{"compound": "Co6Al5Ge", "space_group": "Cmmm", "method": "r²SCAN", "remark": "doubtful", "volume [Å³ per atom]": 11.4}
{"compound": "Ti2Co3NiSi4", "space_group": "C222", "method": "HSE06", "volume [Å³ per atom]": 12.4}
{"compound": "LaAlF6", "space_group": "Fm-3m", "method": "GGA-PBEsol", "volume [Å³ per atom]": 17.6}
{"compound": "RbAlS2", "space_group": "C2/c", "method": "LDA", "volume [Å³ per atom]": 25.8}
{"compound": "arsenic selenide (As2Se3)", "space_group": "C2/m", "lab value": "volume = 23.13 Å³/atom (diffraction)", "method": "PET-OMat-S+D3(BJ) (machine-learned potential)", "volume [Å³ per atom]": 23.3}
{"compound": "MnCu4In", "space_group": "P63mc", "method": "GGA-PBEsol", "volume [Å³ per atom]": 13.4}
{"compound": "Ag4Zn3", "space_group": "I4/mmm", "method": "GGA-PBEsol", "volume [Å³ per atom]": 15.4}
{"compound": "La5TlSe2S2", "space_group": "Cm", "method": "PET-MAD-S 1.6 (machine-learned potential)", "volume [Å³ per atom]": 28.3}
{"compound": "TiO2", "space_group": "Pnma", "lab value": "TiO2 (P42/mnm): volume = 10.38 Å³/atom (diffraction)", "method": "GGA-PBEsol", "volume [Å³ per atom]": 16.5}
{"compound": "Cd3Zn3S2Te2Se2", "space_group": "Pm", "method": "Stillinger-Weber (force field)", "volume [Å³ per atom]": 26.0}
{"compound": "Sc4Pb5Ge3", "space_group": "Cm", "method": "PET-MAD-S 1.6 (machine-learned potential)", "volume [Å³ per atom]": 23.3}
{"compound": "Ga4AlBAs4Sb2", "space_group": "Cm", "method": "GGA-PBEsol", "volume [Å³ per atom]": 22.7}
{"compound": "Hf2Ta3WSn2", "space_group": "Pm", "method": "GGA-PBEsol", "volume [Å³ per atom]": 19.3}
{"compound": "CdZn4Se4Te", "space_group": "R3m", "method": "HSE06", "volume [Å³ per atom]": 25.4}
{"compound": "SrMgPd2", "space_group": "R-3m", "method": "vdW-DF-C09", "volume [Å³ per atom]": 22.3}
{"compound": "CaPdAuAl2", "space_group": "Fmm2", "method": "PET-MAD-S 1.6 (machine-learned potential)", "volume [Å³ per atom]": 19.7}
{"compound": "Co3NiCu3", "space_group": "R3m", "method": "r²SCAN", "volume [Å³ per atom]": 11.1}
{"compound": "IrPt2", "space_group": "P-3m1", "method": "r²SCAN", "volume [Å³ per atom]": 14.9}
{"compound": "cadmium selenide (CdSe)", "space_group": "P42/mnm", "lab value": "CdSe (P63mc): volume = 28.05 Å³/atom (diffraction)", "method": "GGA-PBEsol", "volume [Å³ per atom]": 29.7}
{"compound": "Zr4FeAg", "space_group": "P4/mcc", "method": "r²SCAN", "volume [Å³ per atom]": 20.1}
{"compound": "Cd2SnGeAs4", "space_group": "C2", "method": "PET-MAD-S 1.6 (machine-learned potential)", "volume [Å³ per atom]": 26.8}
{"compound": "Co4Ni3Pt2Cu", "space_group": "Cm", "method": "GGA-PBEsol", "volume [Å³ per atom]": 11.6}
{"compound": "Cs2PtHgBr6", "space_group": "I4/mmm", "method": "GGA-PBEsol", "volume [Å³ per atom]": 33.2}
{"compound": "CaYAgTe3", "space_group": "Cmcm", "method": "GGA-PBEsol", "volume [Å³ per atom]": 28.3}
{"compound": "Pt3Au2Cu2", "space_group": "P-1", "method": "r²SCAN", "volume [Å³ per atom]": 14.9}
{"compound": "MnNiZnCd5", "space_group": "Amm2", "method": "PET-OMat-S (machine-learned potential)", "volume [Å³ per atom]": 17.6}
{"compound": "Sr5CaZn4", "space_group": "P4/mmm", "method": "GGA-PBEsol", "volume [Å³ per atom]": 31.3}
{"compound": "Ti2Sn2SSe7", "space_group": "Cm", "method": "r2SCAN+D3(BJ)", "volume [Å³ per atom]": 23.9}
{"compound": "Cd3Zn3S2TeSe3", "space_group": "Pm", "method": "r²SCAN", "volume [Å³ per atom]": 25.4}
{"compound": "Y3C", "space_group": "R-3m", "method": "r²SCAN", "volume [Å³ per atom]": 25.8}
{"compound": "Ta3AgAu", "space_group": "I4mm", "method": "r²SCAN", "volume [Å³ per atom]": 17.5}
{"compound": "Li3YAs2", "space_group": "P-3m1", "method": "r2SCAN+SOC", "volume [Å³ per atom]": 17.5}